{"formula": "Hg3In2Se3S3", "sg": "R3", "xc": "r2SCAN+rVV10", "formation energy per atom [eV per atom]": -0.4}
{"formula": "YThMn₄Ge₄ (yttrium thorium manganese germanide)", "sg": "P4/mmm", "xc": "r²SCAN", "mean atomic volume [Å3/atom]": 18}
{"formula": "Ti2MoIn", "sg": "Fm-3m", "xc": "r²SCAN", "density [g/cm3]": 7.43, "E_compound − E_competing phases [meV atom⁻¹]": 96, "cohesive energy [eV per atom]": 4.55, "DOS at EF [per eV per atom]": 0.70}
{"formula": "WNi2", "sg": "Immm", "case": "(001) surface, no spin", "xc": "r²SCAN", "surface energy σ [J/m^2]": 3.0}
{"formula": "Sc6VO12", "sg": "R-3", "xc": "r²SCAN", "mean atomic volume [Å3/atom]": 11}
{"formula": "HgAs₂ (mercury arsenide)", "sg": "C2/m", "xc": "r2SCAN+D4", "calculated smallest direct bandgap minus fundamental bandgap of an isolated layer [eV]": 1.09, "single-layer E_vac − E_VBM (E_vac − EF for a metal) [eV]": 4.87, "vacuum level difference across the freestanding monolayer [eV]": 0.00, "calculated bulk-to-monolayer band-gap widening [eV]": 0.85, "net sheet magnetisation of a free-standing layer [μB per nm²]": 0}
{"formula": "HfZr₂C₂ (hafnium zirconium carbide)", "sg": "C2/c", "case": "(10-1) surface, slab: large", "xc": "the study of adsorption in BEEF-vdW (on RPBE's structures)", "BEEF-vdW ensemble spread in ΔE_ads(CO) [eV]": 0.42}
{"formula": "Ag2CdSnSe2S2", "sg": "C2", "case": "Rh on Sn's site", "xc": "r2SCAN+rVV10, against HSE06's band edges", "donor CTL below the CB minimum [eV]": 0.39, "depth of the deepest CTL from the closest band edge [eV]": 0.39, "defect PL peak position [eV]": 0.46, "classical capture barrier [eV]": 0.32}
{"formula": "Dy2HfO5", "sg": "Cmcm", "xc": "a search for hops corrected in HSE06 (with a learned potential, which alone relaxed some or all structures)", "remark": "here with no correction for the supercell's size", "O vacancy migration barrier along the lowest-energy path (HSE06) [eV]": 1.03}
{"formula": "Sr₂ErBiO₆ (strontium erbium bismuth oxide)", "sg": "P2₁/c", "xc": "r²SCAN", "density [g/cm3]": 7.34, "E_compound − E_competing phases [meV atom⁻¹]": -52}
{"formula": "B-Nb2O5", "sg": "C2/c", "case": "interstitial Ru", "xc": "the study of a defect (r2SCAN, against HSE06's band edges, with one trapped carrier's self-interaction removed)", "defect formation energy E_f (EF at midgap, most favorable chemical potentials) [eV]": -0.83, "formation energy of interstitial Ru at mid-gap, referenced to elemental Ru [eV]": -0.83}
{"formula": "HgSnAs₂ (mercury tin arsenide)", "sg": "I-42d", "xc": "HSE06", "calculated energy band gap [eV]": 0.0}
{"formula": "ordered Cd₀.₅Zn₀.₅PbAs₂", "sg": "I-4", "xc": "r2SCAN+rVV10", "calculated energy band gap [eV]": 0.0}
{"formula": "BaAl(BO3)F2", "sg": "P-62c", "xc": "r2SCAN+rVV10", "mean atomic volume [Å3/atom]": 12, "observed": "BaAl(BO3)F2 (P63/m): volume = 12.12 Å³/atom (diffraction)"}
{"formula": "Bi₂InSe₄ (bismuth indium selenide)", "sg": "R-3m", "xc": "r2SCAN+rVV10", "incompressibility [GPa]": 36}
{"formula": "Ni-Sn compound Ni₃Sn", "sg": "P6₃/mmc", "case": "(21-30) surface, treated as non-magnetic", "xc": "GGA-PBEsol", "work function [eV]": 4.4}
{"formula": "Rb₂PtTe₂ (rubidium platinum telluride)", "sg": "Immm", "case": "light: sun, lifetime: 1, gap: HSE06, bands: semilocal", "xc": "HSE06, with r2SCAN's spin-orbit correction", "calculated absorber band gap in the cell [eV]": 1.66}
{"formula": "Y3ZnC3", "sg": "Pmma", "xc": "r2SCAN+rVV10", "mean atomic volume [Å3/atom]": 18}
{"formula": "GdRuO₄ (gadolinium ruthenium oxide)", "sg": "C2/c", "xc": "r²SCAN", "mean atomic volume [Å3/atom]": 12}
{"formula": "Hg2ZnS3", "sg": "Cmc21", "xc": "HSE06", "calculated min. direct gap [eV]": 1.29, "calculated Eg (with SOC) [eV]": 1.28}
{"formula": "YbMnO₃ (ytterbium manganese oxide)", "sg": "Pnma", "xc": "r2SCAN+U", "remark": "the magnetic order is undecided", "net magnetic moment μ [μ_B/atom]": 0.6}
{"formula": "Ca₂SbH", "sg": "P4/nmm", "xc": "r2SCAN+rVV10", "electron effective mass m* [mₑ]": 0.51}
{"formula": "Co2NbGa", "sg": "Fm-3m", "case": "(211) surface", "xc": "r²SCAN", "surface energy σ [J/m^2]": 2.7}
{"formula": "perovskite BaZrS₃", "xc": "r²SCAN", "formation energy per atom [eV per atom]": -2.1}